Computed values

When unstrained SnS1.25Se0.75 (alloy, P-3m1) is measured, the optical gap is 1.71 eV (300 K, piezoreflectance). At the B3LYP level, Sn4S5Se3 (P3m1) (-3% biaxial strain in the (0001) plane) shows a theoretical smallest direct gap of 1.685 eV.

According to GGA-PBEsol, double perovskite BiCuCs2Cl6 has a theoretical smallest direct gap of 1.766 eV.

According to GGA-PBEsol, SnBi2PbO6 (R32) (P = 7.5 GPa) has a theoretical smallest direct gap of 0.709 eV.

Experimentally, unstrained SiC (cubic, F-43m) has a smallest direct gap of 6.0 eV (300 K). At the GW (G0W0 from PBE) level, 2H-silicon carbide (biaxial ε_∥ = +2%, (0001) plane) shows a theoretical smallest direct gap of 4.665 eV.

At the PBE+D3(BJ) level, Li2NaF3 (Immm) (P = 4.5 GPa) shows a theoretical smallest direct gap of 8.116 eV.

At the HSE06@PBE level, Ge3SiO8 (C2/m) (uniaxial [001] strain of -1.6%) shows a theoretical smallest direct gap of 4.355 eV.

According to PBE+D3, AlGaN2 (P3m1) (biaxial ε_∥ = +2%, (0001) plane) has a theoretical smallest direct gap of 2.548 eV.

According to HSE06@PBE, Al3PAs2 (P3m1) (biaxial ε_∥ = +0.5%, (11-20) plane) has a theoretical smallest direct gap of 2.675 eV.

As measured, unstrained HfO2 (monoclinic, P21/c) has a smallest direct gap of 5.61 eV (powder, 300 K, diffuse reflectance). At the HSE06@PBE level, rutile hafnia (+2% (001) biaxial strain, out-of-plane dimension fixed) shows a theoretical smallest direct gap of 5.608 eV.

At the GGA-PBE level, In2GaAlO6 (R3) shows a theoretical smallest direct gap of 2.208 eV.

According to LDA, TiGeSiO6 (P2) (uniaxial [010] strain of -1%) has a theoretical smallest direct gap of 4.300 eV.

Experimentally, unstrained CdZnSe2 (alloy, F-43m) has a band gap of 2.1 eV (experimental value quoted from Adachi's 2009 compilation). At the HSE06@PBE level, CdZnSe2 (P63mc) (-3% biaxial strain in the (0001) plane) shows a theoretical smallest direct gap of 1.527 eV.

According to GGA-PBE, LiNaC2 (C2/c) has a theoretical smallest direct gap of 3.513 eV.

According to HSE, SnHfSr2O6 (Fm-3m) has a theoretical smallest direct gap of 5.766 eV.

Measurements on In0.5Al0.5P (zincblende random alloy, F-43m) find a smallest direct gap of 2.6 eV (film, low-temperature optical absorption). At the GW (G0W0 from PBE) level, AlInP2 (P-4m2) (biaxial ε_∥ = -1%, (001) plane) shows a theoretical smallest direct gap of 2.318 eV.

According to r²SCAN+D3(BJ)-ATM, brucite-type H2CdO2 (uniaxial [0001] strain of -1.5%) has a theoretical smallest direct gap of 2.688 eV.